Simulation summary

r2SCAN meta-GGA run on orthorhombic WInO4 [Cmmm, no. 65], uniaxial strain ε = +1% along [010] finished: unit cell dimension a = 6.785 Å, lattice parameter b = 7.077 Å, c lattice constant = 3.046 Å, mass per unit volume = 8.233 g/cm3, mean NN distance = 1.985 Å, shortest W–neighbor distance in the first coordination shell = 1.900 Å
r2SCAN meta-GGA run on tetragonal V6MoFe [P4/mmm, no. 123] finished: unit cell dimension a = 4.180 Å, c lattice constant = 5.971 Å, mass per unit volume = 7.282 g/cm3, mean NN distance = 2.554 Å, shortest V–neighbor distance in the first coordination shell = 2.539 Å, first-shell V bond distance (max.) = 3.086 Å
r2SCAN+rVV10 run on trigonal InSb4Te7 [P-3m1, no. 164] finished: unit cell dimension a = 4.295 Å, c lattice constant = 24.24 Å, mass per unit volume = 6.410 g/cm3, mean NN distance = 3.040 Å
HSE06 hybrid DFT run on α-Mg2C3, P = 6 GPa finished: unit cell dimension a = 5.206 Å, lattice parameter b = 6.270 Å, c lattice constant = 3.623 Å, mass per unit volume = 2.377 g/cm3, mean NN distance = 1.650 Å, shortest C–neighbor distance in the first coordination shell = 1.314 Å [measured: Mg2C3 (Pnnm): a = 5.279 Å (powder X-ray diffraction, on the paper's own axes); Mg2C3 (Pnnm) at ambient pressure: density = 2.204 g/cm³ (X-ray)]
r2SCAN+D3(BJ) run on orthorhombic TaNb3S8 [Imm2, no. 44], P = 3 GPa finished: unit cell dimension a = 3.296 Å, lattice parameter b = 23.00 Å, c lattice constant = 5.720 Å, mass per unit volume = 5.485 g/cm3, mean NN distance = 2.451 Å, shortest S–neighbor distance in the first coordination shell = 2.435 Å
r2SCAN meta-GGA run on orthorhombic NbGe [Immm, no. 71], uniaxial strain ε = +0.75% along [100] finished: unit cell dimension a = 3.454 Å, lattice parameter b = 5.186 Å, c lattice constant = 7.911 Å, mass per unit volume = 7.759 g/cm3, mean NN distance = 2.582 Å, shortest Ge–neighbor distance in the first coordination shell = 2.479 Å
HSE06+D3 run on orthorhombic C2H4S2 [Pna21, no. 33], P = 4.5 GPa finished: unit cell dimension a = 11.33 Å, lattice parameter b = 3.577 Å, c lattice constant = 8.553 Å, mass per unit volume = 1.766 g/cm3, mean NN distance = 1.272 Å, shortest S–neighbor distance in the first coordination shell = 1.355 Å
r2SCAN meta-GGA run on orthorhombic TiRu6Si5 [Cmmm, no. 65], uniaxial strain ε = +1% along [010] finished: unit cell dimension a = 4.126 Å, lattice parameter b = 12.59 Å, c lattice constant = 5.859 Å, mass per unit volume = 8.670 g/cm3, mean NN distance = 2.521 Å, shortest Ru–neighbor distance in the first coordination shell = 2.502 Å
DFT (PBEsol) run on monoclinic Mn3FeNi4 [P2/m, no. 10] finished: unit cell dimension a = 4.167 Å, lattice parameter b = 2.708 Å, c lattice constant = 8.297 Å, mass per unit volume = 8.182 g/cm3, mean NN distance = 2.475 Å, lattice angle β of the conventional cell = 99.23 degrees
HSE06+D3 run on triclinic C4H4Cl2 [P-1, no. 2], P = 6 GPa finished: unit cell dimension a = 3.601 Å, lattice parameter b = 5.007 Å, c lattice constant = 11.46 Å, mass per unit volume = 1.997 g/cm3, mean NN distance = 1.202 Å, shortest H–neighbor distance in the first coordination shell = 1.076 Å
r2SCAN meta-GGA run on monoclinic ZrSnS2Se2 [Cm, no. 8], (010)-plane biaxial strain: -1.5% finished: unit cell dimension a = 12.94 Å, lattice parameter b = 7.632 Å, c lattice constant = 7.396 Å, mass per unit volume = 4.769 g/cm3, mean NN distance = 2.584 Å, shortest Sn–neighbor distance in the first coordination shell = 2.616 Å
r2SCAN meta-GGA run on antiperovskite Ba3SnO [Pm-3m, no. 221] finished: unit cell dimension a = 5.467 Å, mass per unit volume = 5.557 g/cm3, mean NN distance = 2.960 Å, shortest Sn–neighbor distance in the first coordination shell = 3.865 Å, first-shell Sn bond distance (max.) = 3.865 Å [measured: a = 5.444 Å (single crystal, 295 K, single-crystal XRD)]
HSE06 hybrid DFT run on rhombohedral LuZnPO [R-3m, no. 166] finished: unit cell dimension a = 3.845 Å, c lattice constant = 30.00 Å, mass per unit volume = 7.453 g/cm3, mean NN distance = 2.281 Å, shortest O–neighbor distance in the first coordination shell = 2.207 Å, first-shell O bond distance (max.) = 2.285 Å
r2SCAN meta-GGA run on Cd4ZnO5 [R3m], at 2 GPa finished: unit cell dimension a = 3.477 Å, c lattice constant = 43.70 Å, mass per unit volume = 6.479 g/cm3, mean NN distance = 2.116 Å, shortest Cd–neighbor distance in the first coordination shell = 2.173 Å, first-shell Cd bond distance (max.) = 2.196 Å
r2SCAN meta-GGA run on TiTa4W5 [P4/mmm] finished: unit cell dimension a = 3.223 Å, c lattice constant = 16.06 Å, mass per unit volume = 16.84 g/cm3, mean NN distance = 2.785 Å
r2SCAN meta-GGA run on monoclinic LaIn2BiSe4 [P2/m, no. 10], (010)-plane biaxial strain: +1.2% finished: unit cell dimension a = 7.576 Å, lattice parameter b = 4.293 Å, c lattice constant = 8.056 Å, mass per unit volume = 5.968 g/cm3, mean NN distance = 3.071 Å, shortest In–neighbor distance in the first coordination shell = 3.281 Å
HSE06 hybrid DFT run on orthorhombic TiSn3O8 [Immm, no. 71], (001)-plane biaxial strain: +2% finished: unit cell dimension a = 6.402 Å, lattice parameter b = 6.793 Å, c lattice constant = 6.624 Å, mass per unit volume = 6.134 g/cm3, mean NN distance = 2.024 Å, shortest Ti–neighbor distance in the first coordination shell = 1.975 Å
r2SCAN meta-GGA run on monoclinic In3GaTeS3 [Pm, no. 6], (001)-plane biaxial strain: +0.5% finished: unit cell dimension a = 4.906 Å, lattice parameter b = 4.022 Å, c lattice constant = 10.67 Å, mass per unit volume = 5.032 g/cm3, mean NN distance = 2.515 Å, shortest Ga–neighbor distance in the first coordination shell = 2.327 Å
DFT (PBEsol) run on orthorhombic BaEuAg2Cu2Ge4 [C222, no. 21], uniaxial strain ε = -1% along [001] finished: unit cell dimension a = 6.157 Å, lattice parameter b = 10.46 Å, c lattice constant = 6.106 Å, mass per unit volume = 7.794 g/cm3, mean NN distance = 2.685 Å, shortest Ge–neighbor distance in the first coordination shell = 2.497 Å
DFT (PBEsol) run on tetragonal Mn3PtNi4 [I4/mmm, no. 139] finished: unit cell dimension a = 3.551 Å, c lattice constant = 14.33 Å, mass per unit volume = 10.93 g/cm3, mean NN distance = 2.452 Å
r2SCAN meta-GGA run on monoclinic Sr3MoO6 [P21/c, no. 14], P = 4 GPa finished: unit cell dimension a = 5.760 Å, lattice parameter b = 6.022 Å, c lattice constant = 10.07 Å, mass per unit volume = 5.277 g/cm3, mean NN distance = 2.076 Å, shortest O–neighbor distance in the first coordination shell = 1.916 Å
r2SCAN meta-GGA run on hexagonal CaCu2Al [P63/mmc, no. 194] finished: unit cell dimension a = 4.218 Å, c lattice constant = 10.01 Å, mass per unit volume = 4.181 g/cm3, mean NN distance = 2.568 Å
r2SCAN meta-GGA run on Zr4HfAlN6 [C2/m], +1% biaxial strain in the (001) plane finished: unit cell dimension a = 12.49 Å, lattice parameter b = 3.292 Å, c lattice constant = 8.013 Å, mass per unit volume = 6.950 g/cm3, mean NN distance = 2.052 Å, shortest Zr–neighbor distance in the first coordination shell = 2.051 Å
HSE06 hybrid DFT run on tetragonal Li2CdSiTe4 [I-42m, no. 121] finished: unit cell dimension a = 6.213 Å, c lattice constant = 12.63 Å, mass per unit volume = 4.531 g/cm3, mean NN distance = 2.614 Å, shortest Li–neighbor distance in the first coordination shell = 2.726 Å, first-shell Li bond distance (max.) = 2.726 Å